DFT results

Calculations on Mg3STe2 (space group #44) with LDA yield a computed band gap of 1.91 eV.

With r2SCAN, we obtain for ZrVNiSi3 (space group Amm2) a calculated density of 5.440 g cm⁻³, an average distance from each atom to its closest neighbor of 2.470 Å, a lattice constant a of 3.621 Å, a cell length b of 3.670 Å, a lattice constant c of 13.10 Å and a mean distance d_avg of the 10 nearest atoms from the V site of 2.539 Å.

When Ti3Al (P63/mmc) is measured, the formation enthalpy is -100 kJ/mol. Calculations on Ti3Al (space group P63/mmc) with OFR2 (remark: doubtful: it includes the strain energy of another functional's geometry) yield an E_f of -0.29 eV atom⁻¹.

With LDA, we obtain for Bi2AsSeS (space group C2/m) a highest Γ-point phonon frequency of the simulation cell of 270.5 1/cm and a Bi2AsS2–Bi2AsSe2 mixing energy (C2/m endmembers as reference) of 0.386 meV/atom.

Calculations on W2SO5 (space group P4mm) (+0.5% biaxial strain in the (110) plane) with HSE06 (remark: doubtful: two programs disagree under PBEsol) yield a lattice constant c of 5.776 Å and a shortest center-to-vertex distance in the W coordination polyhedron of 1.682 Å.

Calculations on SbBiTeSe2 (space group Cm) with rVV10 (remark: doubtful) yield a mh* (harmonic average over directions) of 0.213 m0.

With r2SCAN+rVV10, we obtain for CdIr3 (space group #44) a D(E) averaged from about 0.4 eV below to about 0.4 eV above EF of 0.683 states/eV per atom.

With HSE06, we obtain for ScAgZnAl (space group #216) ((001) plane strained biaxially by +3%) a computed band gap of 0.00 eV.